DFT results

Q: What does TPSS give for trigonal MoK₂F₆ (P-3m1)?
A: The net magnetization is 0.22 μB/atom.

Q: What does PBEsol give for H4FeO2Br2 (C2/m) (spins parallel)?
A: The lattice parameter a is 7.752 Å, the unit cell dimension b is 8.602 Å, the lattice parameter c is 3.677 Å, the calculated density is 3.459 g/cc and the mean nearest-neighbour (NN) spacing is 1.391 Å.

As measured, Mn3Ge (P63/mmc) has an ordered moment of 2.5 μB (for Mn, roughly, at 100 K, by neutron diffraction, on a powder).
Q: What does LDA give for cubic Mn₃Ge (Pm-3m) (FM configuration)?
A: The electronic density of states near the Fermi level (within about 0.2 eV) is 1.152 states/eV per atom, the avg. Fermi velocity v_F is 1.764 10⁵ m/s, the spin polarisation in the vicinity of the Fermi level is 68.29 % and the largest atomic spin magnetic moment is 1.596 μ_B.

Q: What does HSE06 give for orthorhombic PdCs₂S₂ (Cmc2₁) (-3.6% equibiaxial strain in (100), other strain components zero) (remark: doubtful: two programs disagree under PBEsol)?
A: The total energy per atom referenced to zero strain is 19.61 meV per atom.

Q: What does r2SCAN+rVV10 give for monoclinic AlB₃N₃As (Pm)?
A: The electronic density of states near the Fermi level (within about 0.2 eV) is 0.127 states/eV per atom.

Task: estimate the PBEsol result for tetragonal RuMo₂Ti₂ (I4/mmm).
Answer: K_0 222 GPa

Task: estimate the WC result for tetragonal AgAu₄ (I4/m).
Answer: electronic density of states near the Fermi level (within about 0.2 eV) 0.277 states/eV per atom

Q: What does r²SCAN give for a 2D form of Sb₂SeS₂?
A: The electron affinity is 4.22 eV.

Task: estimate the vdW-DF2 result for K3RbCl8F4 (I4/mmm) (remark: doubtful: it includes the strain energy of another functional's geometry).
Answer: formation energy from the elements -1.82 eV atom⁻¹

Experimentally, Hf0.5Ti0.5O2 (orthorhombic, Pbcn) has an optical gap of 3.42 eV (film, as deposited, indirect allowed transition, XPS Hf:Ti 0.48:0.52, optical absorption).
Task: estimate the HSE06 result for tetragonal ordered Hf₀.₅Ti₀.₅O₂ (P4/nmm) (keeping the HfZrO₄ lattice).
Answer: calculated bandgap 2.62 eV

Q: What does LDA give for orthorhombic In₃B₃N₄P₂ (Amm2)?
A: The electronic density of states near the Fermi level (within about 0.4 eV) is 0.179 states/eV per atom.

Q: What does MACE-MPA-0 (machine-learned potential) give for orthorhombic In₂Au₅Co (Pmm2)?
A: The minimum optical phonon frequency ω_min at the Γ point (imaginary modes negative) is 38.97 cm^-1.

Task: estimate the r2SCAN+rVV10 result for monoclinic AlNF (C2/m) (keeping the InNF lattice).
Answer: electron effective mass m* 0.57 m0

Task: estimate the HSE06+D3 result for Ga2SeS (Cm) (-2% uniaxial strain along [100]).
Answer: longest S bond length in the first coordination shell 2.369 Å and average lateral strain 1.652 %

Task: estimate the PBEsol result for cubic GaYBr₆ (Fm-3m) (remark: doubtful).
Answer: orientationally averaged effective hole mass (harmonic average) 1.155 m0

Task: estimate the PBE0 result for MoW3Te8 (Imm2).
Answer: calculated bandgap 1.90 eV

Task: estimate the PET-OMat-S (machine-learned potential) result for Sc2Ni9Ga (P4/mmm).
Answer: formation energy from the elements -0.36 eV atom⁻¹

Task: estimate the r2SCAN+SOC result for Hf3Ga2 (P4/mbm) (+2% biaxial strain in the (001) plane).
Answer: electronic density of states near the Fermi level (within about 0.2 eV) 0.934 states/eV per atom and direction-averaged in-plane stress σ_ip (positive for tension) 1.203 GPa

Q: What does r²SCAN give for orthorhombic GaNb₆Ti (Amm2)?
A: The mean atomic volume is 17.5 Å³ per atom.

Task: estimate the HSE06 result for trigonal BiCdRbBr₆ (P312) (keeping the CsCdBiBr₆ lattice).
Answer: calculated minimum direct energy gap 4.487 eV, Voigt–Reuss–Hill shear modulus 3.56 GPa, Young's modulus E in the Hill approximation 9.26 GPa, C11 19.68 GPa, C12 9.02 GPa and C13 4.08 GPa

Task: estimate the AM05 result for orthorhombic Al₂CuAg₃ (Amm2) (remark: doubtful: it includes the strain energy of another functional's geometry).
Answer: formation energy from the elements -0.09 eV atom⁻¹

Q: What does r²SCAN give for monoclinic CuZnGa₂In₂O₈ (Pm) (uniaxial strain ∥ [010]: -2%)?
A: The longest O bond length in the first coordination shell is 2.217 Å and the average lateral strain is 0.763 %.

Q: What does HSE06 give for tetragonal Mg₂Ca₆CN (P4/mmm)?
A: The mean atomic volume is 26.4 Å³ per atom.

Task: estimate the LDA result for a 2D form of TaHfS₂Se₂ (strained +1.2% along both in-plane axes).
Answer: workfunction 5.24 eV

Q: What does PBEsol give for Cu5Al4 (I4/mmm) (-1% uniaxial strain along [100])?
A: The electronic density of states near the Fermi level (within about 0.2 eV) is 0.334 states/eV per atom, the total energy per atom referenced to zero strain is 0.155 meV per atom and the applied uniaxial stress (σ > 0 for tension) is -0.668 GPa.

Q: What does PBEsol give for Ti2NbSb (Ama2)?
A: The electronic density of states near the Fermi level (within about 0.2 eV) is 1.411 states/eV per atom.

Task: estimate the r²SCAN result for Ga2Al2B3As7 (R3m) (+3% biaxial strain in the (0001) plane).
Answer: mean atomic volume 19.8 Å³ per atom

Experimentally, Kr (solid, Fm-3m) at ambient pressure has an electron mass of 0.5 m_e (from Wannier series of methyl iodide impurity, impurity absorption spectra).
Q: What does LDA give for cubic krypton (Fm-3m) (pressure: 6 GPa)?
A: The electron effective mass m* is 0.32 m0.

Task: estimate the HSE06 result for orthorhombic Ga₄NP₂As (Pmm2) (keeping the Al₄NP₂As lattice).
Answer: calculated minimum direct energy gap 1.081 eV

Q: What does PBEsol give for trigonal Fe₆CN₂ (P-31m)?
A: The C13 is 240.6 GPa, the C33 is 380.7 GPa, the C44 is 115.7 GPa, the largest atomic spin magnetic moment is 1.455 μ_B, the magnetocrystalline anisotropy energy (positive for an easy axis) is -0.066 meV per atom and the MAE per unit volume (positive for easy-axis anisotropy) is -1.166 MJ/m³.

Q: What does WC give for orthorhombic osmium tetraphosphide (C222₁)?
A: The orientationally averaged effective hole mass (harmonic average) is 0.341 m0.

Q: What does HSE06 give for In4Bi2SeS (I-4m2)?
A: The formation energy from the elements is -0.22 eV atom⁻¹.